First-principles data

[r2SCAN] ZnAuYLa [P4mm, No. 99], V_Y⁰, 32-atom supercell: mean radial shift ⟨Δr⟩ of the defect's first neighbours (negative if inward) = 0.000 Å, maximum change in position of a host atom = 2.690 Å
[PBEsol] PdSe(11-20) surface [R3m, No. 160], 21.2-Å-thick slab: electronic density of states near the Fermi level (within about 0.2 eV) = 0.424 states/eV per atom
[SevenNet-0 (machine-learned potential)] AlAu3Pd [C2/m, No. 12]: bulk modulus = 125 GPa
[vdW-DF3-opt1] Al2Cu4HfCa [P-6m2, No. 187], Mo_Hf, 1 out of 4 (remark: doubtful: it includes the strain energy of another functional's geometry): substitutional energy = 1.7 eV
[PBEsol] CaYPt4In2 [P-6m2], neutral Ca interstitial, 32-atom cell, from the pure elements: ΔE_f = 0.4 eV
[HSE06] PdTa [P4/nmm, No. 129]: electronic density of states near the Fermi level (within about 0.4 eV) = 0.388 states/eV per atom
[LDA] Fe4ScAs2 [P4_2/mnm, No. 136] (remark: doubtful: it includes the strain energy of another functional's geometry): E_form = -0.5 eV/atom
[HSEsol+SOC] SnAs [R3m], sheet, 1 layer: theoretical direct band gap = 1.787 eV
[HISS+SOC] HfYP2(11-20) surface [R-3m, No. 166], 3.8-Å-thick slab: theoretical band gap = 0.0 eV
[PET-MAD-S 1.6+D3(BJ) (machine-learned potential)] Al2In2CaSrSe8 [P422, No. 89]: VRH shear modulus G = 19.99 GPa, aggregate Young's modulus Y (VRH) = 50.46 GPa, elastic constant C11 = 54.18 GPa, elastic constant C12 = 24.77 GPa, elastic constant C13 = 17.52 GPa, elastic constant C33 = 96.27 GPa
[HSE12s] Y4SbBi3 [P2/c, No. 13], Se_Bi (site 3 of 3), 1 out of 12 (remark: doubtful): electronic density of states near the Fermi level (within about 0.4 eV) = 0.147 states/eV per atom
[SOGGA] NbNiSi2 [P4/nmm]: net spin moment = 0.1 μB/atom
[PBEsol] Cu5Pd2Rh(100) surface [I4/mmm, No. 139], 5.7-Å-thick slab: surface energy per unit area = 1.9 J m-2
[r2SCAN] Ga3Co2RhZr3, thin (10-10)-oriented layer, approximately 12 Å thick, indexed in the ordered unit cell, with Mn on the outermost Co sites (remark: doubtful): largest local magnetic moment (spin contribution) = 4.057 μ_B
[r²SCAN+rVV10] Ba2ScTaO6 [P4/mmm], neutral Sc-on-Ta antisite, 40-atom cell: theoretical maximum gap around the Fermi energy = 3.541 eV, theoretical occupied-unoccupied gap = 0.000 eV [measured: undoped Ba2ScTaO6 (Fm-3m): band gap 4.66 eV (powder, diffuse reflectance)]
[HSEsol] CoMoTiHf(110) surface [F-43m, No. 216], 4.4-Å-thick slab (remark: doubtful: it includes the strain energy of another functional's geometry): surface energy per unit area = 2.5 J m-2